DFT results

cubic ZnCo2Zr (Fm-3m) by DFT-LDA -> N(E) within ~0.2 eV of EF 0.338 states/eV per atom, Fermi velocity averaged over the Fermi surface 3.571 10⁵ m/s
trigonal IrRuMoO6 (P3m1), -3.6% biaxial strain parallel to (0001) by GGA-PBEsol -> N(E) within ~0.2 eV of EF 0.381 states/eV per atom, DOS spin polarization near EF 10.30 %, highest spin moment of any atom 0.868 μB, elastic strain energy 2.678 meV/atom, mean in-plane stress σ∥ (positive = tensile) 4.211 GPa
MoW2Se3Te3 (P3m1) by rev-vdW-DF2 -> mean atomic volume 23.0 A^3/atom
Mn3IrRhSe8 (Cm), at 2 GPa by GGA-PBEsol (remark: not the ground state) -> net magnetic moment μ 0.72 Bohr magnetons per atom
tetragonal Zr5S4 (I4/m), +1.5% biaxial strain parallel to (001) by HSE -> theoretical VBM–CBM gap 0.00 eV
trigonal In2B6N5P3 (P3m1) by MACE-MPA-0 (machine-learned potential) -> C44 50.25 GPa, Poisson's ratio (Voigt–Reuss–Hill average) 0.414, longitudinal sound speed in the polycrystalline material 7.415 km/s, isotropic aggregate VS 2.839 km/s, Debye temperature from elastic constants 440.6 K
tetragonal Pd4Pt2TiZr (P4/mmm) by GGA-PBEsol -> theoretical VBM–CBM gap 0.00 eV
orthorhombic MnZnO2F2 (Cmmm) by MS-PBEl -> theoretical VBM–CBM gap 0.00 eV
trigonal In2Au3PdCa2 (P3m1), at 1 gigapascals by GGA-PBEsol -> N(E) within ~0.2 eV of EF 0.471 states/eV per atom
triclinic Zn3Mg2Te2O3 (P1) by HSE -> theoretical minimum direct energy gap 1.709 eV
chalcopyrite ZnGeAs2 (I-42d), +3% biaxial strain parallel to (100) by GGA-PBEsol -> mean atomic volume 23.1 A^3/atom [lab value: unstrained ZnGeAs2 (I-42d): volume = 22.40 Å³/atom (diffraction)]
triclinic PdLaO4 (P-1) by PET-OMat-S (machine-learned potential) -> lowest zone-centre optic mode frequency (negative when imaginary) 40.68 cm⁻¹
Ta4FeCu3 (P4/mmm) by optB88-vdW (remark: doubtful: it includes the strain energy of another functional's geometry) -> formation energy per atom 0.10 eV atom⁻¹
cubic Co3RhO (Pm-3m) by GGA-PBEsol -> N(E) within ~0.2 eV of EF 1.302 states/eV per atom, DOS spin polarization near EF -64.88 %, Voigt–Reuss–Hill shear modulus 88.74 GPa, modulus of elasticity (Hill average) 235.4 GPa, C11 359.0 GPa, C12 159.1 GPa
tetragonal AlLuLa2O6 (I4/m) by HSE -> theoretical minimum direct energy gap 4.759 eV, median optical excitation energy 10.35 eV
orthorhombic In2Rh (Pnma) by HSE -> mean atomic volume 19.6 A^3/atom